Relaxed structures from a DFT study of K on Ge's site in GeSe (Pnma)

They can include metastable forms and reference structures, such as a clean host or a free molecule. Learned potentials proposed many of the starting structures, and made any amorphous part.

A periodic cell (Ge23KSe24, charge -1), relaxed in r2SCAN+rVV10:
48
Lattice="0 -3.7969 -9.0978 0 -11.3908 0 -10.9665 0 -4.5489" pbc="T T T"
Ge -9.559 -10.443 -12.988
Ge -9.64 -6.605 -12.974
Se -9.171 -8.516 -11.378
Se -9.232 -12.228 -11.306
Se -9.327 -4.808 -11.282
Ge -6.868 -4.715 -10.858
Ge -6.82 -12.259 -10.819
Ge -6.678 -8.481 -10.775
Ge -1.53 -12.322 -9.667
Ge -1.511 -4.79 -9.664
Ge -1.34 -8.557 -9.61
Se -7.102 -2.82 -9.171
Se -7.015 -10.366 -9.076
Se -7.003 -6.583 -9.119
Se -3.787 -8.583 -8.962
Se -3.882 -4.812 -8.969
Se -3.893 -12.368 -8.945
Ge -9.513 -10.424 -8.68
Ge -9.514 -6.604 -8.711
Ge -9.564 -2.827 -8.645
Ge -4.103 -10.479 -7.255
Ge -4.113 -6.726 -7.255
Ge -4.115 -2.911 -7.257
Se -9.2 -12.318 -6.97
Se -9.299 -4.731 -6.964
Se -9.249 -8.504 -6.936
Se -1.607 -10.462 -6.694
Se -1.595 -6.681 -6.702
Se -1.593 -2.858 -6.744
Ge -6.72 -12.294 -6.297
Ge -6.773 -8.513 -6.3
Ge -6.866 -4.677 -6.263
Ge -1.255 -4.754 -5.066
Ge -1.297 -12.357 -5.018
Ge -1.307 -8.572 -4.98
Se -6.962 -10.418 -4.665
Se -3.82 -12.422 -4.599
Se -3.824 -8.558 -4.571
Se -7.124 -6.596 -4.598
Se -7.181 -2.783 -4.592
K -10.049 -10.419 -4.493
Se -3.778 -4.79 -4.547
Ge -4.503 -10.509 -3.025
Ge -4.264 -6.691 -2.893
Ge -4.231 -2.909 -2.896
Se -1.893 -10.467 -2.195
Se -1.783 -6.638 -2.202
Se -1.757 -2.884 -2.205

A periodic cell (Ge23KSe24, charge +1), relaxed in r2SCAN+rVV10:
48
Lattice="0 -3.7969 -9.0978 0 -11.3908 0 -10.9665 0 -4.5489" pbc="T T T"
Ge -9.581 -10.436 -12.954
Ge -9.633 -6.648 -12.93
Se -9.026 -8.528 -11.372
Se -9.125 -12.224 -11.319
Se -9.226 -4.82 -11.294
Ge -6.763 -4.7 -10.782
Ge -6.723 -12.211 -10.729
Ge -6.532 -8.461 -10.648
Ge -1.509 -12.292 -9.625
Ge -1.336 -8.576 -9.625
Ge -1.504 -4.851 -9.626
Se -7.141 -2.778 -9.124
Se -3.898 -12.4 -8.983
Se -7.052 -10.332 -8.983
Se -3.795 -8.622 -8.969
Se -7.024 -6.553 -9.04
Se -3.901 -4.854 -8.984
Ge -9.53 -6.554 -8.776
Ge -9.549 -10.368 -8.706
Ge -9.617 -2.796 -8.688
Ge -4.134 -10.526 -7.263
Ge -4.15 -6.774 -7.272
Ge -4.153 -2.944 -7.288
Se -9.287 -12.283 -7.022
Se -9.308 -8.466 -6.992
Se -9.357 -4.703 -7.024
Se -1.66 -2.865 -6.754
Se -1.648 -10.463 -6.716
Se -1.653 -6.679 -6.714
Ge -6.917 -4.692 -6.351
Ge -6.846 -12.276 -6.334
Ge -6.861 -8.538 -6.31
Ge -1.312 -12.362 -5.06
Ge -1.292 -4.751 -5.08
Ge -1.321 -8.568 -5.023
Se -7.048 -10.427 -4.716
Se -7.148 -6.601 -4.681
Se -7.196 -2.792 -4.692
Se -3.807 -12.391 -4.534
K -10.087 -10.424 -4.458
Se -3.805 -8.583 -4.51
Se -3.785 -4.79 -4.549
Ge -4.257 -10.504 -2.873
Ge -4.236 -6.675 -2.881
Ge -4.215 -2.913 -2.892
Se -1.796 -10.483 -2.167
Se -1.783 -6.656 -2.205
Se -1.765 -2.901 -2.205

A periodic cell (Ge23KSe24, charge -1), relaxed in HSE06:
48
Lattice="0 -3.7969 -9.0978 0 -11.3908 0 -10.9665 0 -4.5489" pbc="T T T"
Ge -9.544 -10.43 -12.971
Ge -9.62 -6.61 -12.949
Se -9.169 -8.514 -11.352
Se -9.247 -12.195 -11.266
Se -9.334 -4.824 -11.242
Ge -6.879 -4.724 -10.851
Ge -6.838 -12.248 -10.809
Ge -6.694 -8.482 -10.767
Ge -1.547 -12.33 -9.679
Ge -1.521 -4.789 -9.682
Ge -1.346 -8.565 -9.63
Se -7.111 -2.822 -9.179
Se -7.016 -10.361 -9.071
Se -7.001 -6.585 -9.111
Se -3.783 -8.59 -8.961
Se -3.884 -4.821 -8.979
Se -3.905 -12.369 -8.95
Ge -9.5 -10.407 -8.657
Ge -9.496 -6.604 -8.687
Ge -9.555 -2.821 -8.632
Ge -4.124 -10.478 -7.26
Ge -4.118 -6.728 -7.264
Ge -4.131 -2.918 -7.272
Se -9.168 -12.309 -6.977
Se -9.291 -4.722 -6.954
Se -9.229 -8.497 -6.928
Se -1.635 -10.466 -6.706
Se -1.608 -6.686 -6.717
Se -1.633 -2.86 -6.743
Ge -6.696 -12.301 -6.306
Ge -6.752 -8.507 -6.297
Ge -6.858 -4.678 -6.261
Ge -1.271 -4.761 -5.082
Ge -1.318 -12.356 -5.033
Ge -1.321 -8.576 -5.003
Se -6.929 -10.424 -4.682
Se -3.832 -12.423 -4.605
Se -3.825 -8.553 -4.573
Se -7.118 -6.594 -4.592
Se -3.777 -4.794 -4.561
Se -7.18 -2.781 -4.592
K -10.001 -10.423 -4.446
Ge -4.475 -10.508 -3.034
Ge -4.253 -6.681 -2.906
Ge -4.221 -2.915 -2.912
Se -1.904 -10.466 -2.214
Se -1.79 -6.655 -2.217
Se -1.758 -2.883 -2.22

A periodic cell (Ge23KSe24, net moment 1 μB), relaxed in HSE06 with forces of up to 0.11 eV/Å left:
48
Lattice="0 -3.7969 -9.0978 0 -11.3908 0 -10.9665 0 -4.5489" pbc="T T T"
Ge -9.556 -10.44 -12.946
Ge -9.642 -6.622 -12.922
Se -9.099 -8.522 -11.35
Se -9.152 -12.22 -11.281
Se -9.271 -4.816 -11.26
Ge -6.749 -12.24 -10.782
Ge -6.816 -4.725 -10.832
Ge -6.627 -8.472 -10.737
Ge -1.551 -12.323 -9.686
Ge -1.531 -4.806 -9.678
Ge -1.353 -8.57 -9.635
Se -7.093 -2.812 -9.173
Se -6.993 -10.355 -9.06
Se -6.993 -6.576 -9.099
Se -3.787 -8.605 -8.951
Se -3.896 -4.831 -8.963
Se -3.904 -12.375 -8.945
Ge -9.478 -10.402 -8.706
Ge -9.49 -6.59 -8.729
Ge -9.549 -2.806 -8.671
Ge -4.123 -10.497 -7.252
Ge -4.134 -6.747 -7.259
Ge -4.139 -2.922 -7.265
Se -9.174 -12.294 -7.02
Se -9.219 -8.492 -6.983
Se -9.289 -4.711 -7.005
Se -1.645 -10.46 -6.687
Se -1.634 -6.683 -6.694
Se -1.648 -2.858 -6.723
Ge -6.722 -12.282 -6.305
Ge -6.757 -8.512 -6.292
Ge -6.868 -4.67 -6.282
Ge -1.287 -4.755 -5.062
Ge -1.334 -12.354 -5.016
Ge -1.335 -8.571 -4.985
Se -6.989 -10.422 -4.691
Se -3.842 -12.42 -4.585
Se -3.836 -8.566 -4.559
Se -7.139 -6.59 -4.625
Se -3.79 -4.792 -4.558
Se -7.209 -2.774 -4.628
K -10.045 -10.422 -4.457
Ge -4.458 -10.509 -2.993
Ge -4.282 -6.684 -2.904
Ge -4.251 -2.918 -2.906
Se -1.914 -10.476 -2.208
Se -1.822 -6.652 -2.219
Se -1.795 -2.891 -2.216

A periodic cell (Ge23KSe24, charge +1), relaxed in HSE06:
48
Lattice="0 -3.7969 -9.0978 0 -11.3908 0 -10.9665 0 -4.5489" pbc="T T T"
Ge -9.582 -10.434 -12.905
Ge -9.651 -6.641 -12.877
Se -9.085 -12.224 -11.281
Se -9.006 -8.525 -11.333
Se -9.181 -4.821 -11.257
Ge -6.714 -4.712 -10.787
Ge -6.674 -12.217 -10.746
Ge -6.525 -8.455 -10.681
Ge -1.538 -12.297 -9.653
Ge -1.364 -8.585 -9.634
Ge -1.537 -4.856 -9.638
Se -6.984 -6.556 -9.061
Se -7.081 -2.784 -9.148
Se -3.907 -12.409 -8.975
Se -6.991 -10.331 -9.028
Se -3.808 -8.631 -8.959
Se -3.919 -4.86 -8.968
Ge -9.473 -10.38 -8.754
Ge -9.478 -6.565 -8.788
Ge -9.547 -2.779 -8.722
Ge -4.162 -10.533 -7.271
Ge -4.177 -6.783 -7.266
Ge -4.187 -2.944 -7.275
Se -9.203 -12.267 -7.07
Se -9.315 -4.692 -7.061
Se -9.232 -8.475 -7.042
Se -1.688 -10.467 -6.697
Se -1.683 -6.683 -6.704
Se -1.7 -2.862 -6.734
Ge -6.774 -12.259 -6.3
Ge -6.798 -8.529 -6.284
Ge -6.901 -4.676 -6.328
Ge -1.332 -4.748 -5.071
Ge -1.348 -12.363 -5.037
Ge -1.348 -8.566 -5.01
Se -7.073 -10.416 -4.701
Se -7.179 -6.595 -4.671
Se -7.238 -2.78 -4.684
Se -3.821 -4.79 -4.556
Se -3.84 -12.392 -4.538
Se -3.832 -8.587 -4.519
K -10.099 -10.424 -4.435
Ge -4.301 -10.5 -2.881
Ge -4.279 -6.679 -2.896
Ge -4.252 -2.909 -2.901
Se -1.846 -10.49 -2.175
Se -1.83 -6.658 -2.219
Se -1.812 -2.905 -2.207

A periodic cell (Ge23KSe24, charge -1), relaxed in DD-RSH-CAM:
48
Lattice="0 -3.7969 -9.0978 0 -11.3908 0 -10.9665 0 -4.5489" pbc="T T T"
Ge -9.556 -10.434 -12.972
Ge -9.636 -6.608 -12.949
Se -9.168 -8.515 -11.353
Se -9.243 -12.201 -11.263
Se -9.334 -4.818 -11.239
Ge -6.868 -4.722 -10.851
Ge -6.825 -12.248 -10.806
Ge -6.68 -8.481 -10.769
Ge -1.542 -12.327 -9.678
Ge -1.516 -4.79 -9.68
Ge -1.335 -8.565 -9.63
Se -7.111 -2.822 -9.174
Se -7.016 -10.359 -9.068
Se -7 -6.583 -9.111
Se -3.908 -12.369 -8.951
Se -3.782 -8.591 -8.963
Se -3.887 -4.823 -8.981
Ge -9.51 -10.409 -8.66
Ge -9.506 -6.602 -8.692
Ge -9.566 -2.821 -8.632
Ge -4.132 -10.478 -7.257
Ge -4.128 -6.731 -7.262
Ge -4.139 -2.919 -7.269
Se -9.167 -12.309 -6.974
Se -9.295 -4.724 -6.952
Se -9.233 -8.496 -6.926
Se -1.633 -10.465 -6.709
Se -1.606 -6.687 -6.72
Se -1.63 -2.859 -6.748
Ge -6.685 -12.299 -6.308
Ge -6.746 -8.505 -6.299
Ge -6.852 -4.677 -6.261
Ge -1.258 -4.76 -5.084
Ge -1.308 -12.356 -5.033
Ge -1.311 -8.576 -5
Se -6.929 -10.422 -4.677
Se -3.832 -12.424 -4.609
Se -3.826 -8.554 -4.575
Se -7.12 -6.595 -4.589
Se -3.775 -4.794 -4.566
Se -7.184 -2.778 -4.59
K -9.994 -10.422 -4.442
Ge -4.489 -10.51 -3.034
Ge -4.266 -6.682 -2.908
Ge -4.231 -2.917 -2.913
Se -1.904 -10.466 -2.216
Se -1.793 -6.654 -2.219
Se -1.757 -2.882 -2.223

A periodic cell (Ge23KSe24, net moment 1 μB), relaxed in DD-RSH-CAM:
48
Lattice="0 -3.7969 -9.0978 0 -11.3908 0 -10.9665 0 -4.5489" pbc="T T T"
Ge -9.569 -10.445 -12.946
Ge -9.666 -6.626 -12.92
Se -9.148 -12.228 -11.276
Se -9.099 -8.526 -11.345
Se -9.28 -4.817 -11.252
Ge -6.731 -12.24 -10.781
Ge -6.607 -8.472 -10.752
Ge -6.809 -4.72 -10.843
Ge -1.538 -12.33 -9.678
Ge -1.53 -4.796 -9.675
Ge -1.352 -8.562 -9.633
Se -7.084 -2.814 -9.173
Se -6.987 -10.346 -9.058
Se -6.991 -6.573 -9.111
Se -3.89 -12.383 -8.92
Se -3.787 -8.601 -8.937
Se -3.893 -4.827 -8.943
Ge -9.486 -10.41 -8.72
Ge -9.5 -6.594 -8.739
Ge -9.553 -2.812 -8.678
Ge -4.128 -10.499 -7.238
Ge -4.142 -6.747 -7.244
Ge -4.147 -2.928 -7.235
Se -9.178 -12.299 -7.019
Se -9.218 -8.495 -6.985
Se -9.291 -4.719 -7
Se -1.635 -10.46 -6.682
Se -1.626 -6.684 -6.692
Se -1.633 -2.854 -6.728
Ge -6.717 -12.286 -6.311
Ge -6.754 -8.504 -6.304
Ge -6.861 -4.668 -6.283
Ge -1.255 -4.751 -5.067
Ge -1.312 -12.356 -5.01
Ge -1.317 -8.571 -4.971
Se -6.968 -10.414 -4.695
Se -3.834 -12.42 -4.598
Se -3.835 -8.568 -4.572
Se -7.149 -6.587 -4.623
Se -3.776 -4.792 -4.565
Se -7.225 -2.779 -4.625
K -10.038 -10.413 -4.474
Ge -4.505 -10.51 -3.015
Ge -4.309 -6.685 -2.918
Ge -4.274 -2.915 -2.921
Se -1.937 -10.475 -2.203
Se -1.84 -6.648 -2.208
Se -1.808 -2.884 -2.216

A periodic cell (Ge23KSe24, charge +1), relaxed in DD-RSH-CAM:
48
Lattice="0 -3.7969 -9.0978 0 -11.3908 0 -10.9665 0 -4.5489" pbc="T T T"
Ge -9.592 -10.434 -12.907
Ge -9.665 -6.64 -12.878
Se -9.084 -12.226 -11.277
Se -9.009 -8.524 -11.331
Se -9.19 -4.819 -11.249
Ge -6.709 -4.706 -10.79
Ge -6.665 -12.214 -10.744
Ge -6.514 -8.453 -10.687
Ge -1.53 -12.298 -9.652
Ge -1.352 -8.584 -9.636
Ge -1.53 -4.854 -9.638
Se -6.982 -6.553 -9.064
Se -7.079 -2.783 -9.146
Se -3.907 -12.414 -8.971
Se -6.991 -10.327 -9.026
Se -3.81 -8.634 -8.958
Se -3.921 -4.864 -8.967
Ge -9.485 -10.382 -8.754
Ge -9.487 -6.567 -8.79
Ge -9.558 -2.777 -8.72
Ge -4.174 -10.539 -7.268
Ge -4.192 -6.789 -7.264
Ge -4.198 -2.95 -7.267
Se -9.198 -12.267 -7.063
Se -9.316 -4.694 -7.057
Se -9.23 -8.475 -7.037
Se -1.688 -10.466 -6.699
Se -1.685 -6.683 -6.707
Se -1.698 -2.861 -6.739
Ge -6.756 -12.259 -6.303
Ge -6.785 -8.524 -6.287
Ge -6.894 -4.673 -6.324
Ge -1.312 -4.746 -5.075
Ge -1.33 -12.363 -5.038
Ge -1.332 -8.564 -5.008
Se -7.056 -10.414 -4.697
Se -7.18 -6.593 -4.666
Se -7.241 -2.779 -4.677
Se -3.815 -4.79 -4.562
Se -3.837 -12.391 -4.544
Se -3.829 -8.588 -4.523
K -10.082 -10.422 -4.433
Ge -4.324 -10.502 -2.887
Ge -4.3 -6.679 -2.902
Ge -4.268 -2.909 -2.908
Se -1.855 -10.491 -2.176
Se -1.84 -6.658 -2.22
Se -1.818 -2.906 -2.209
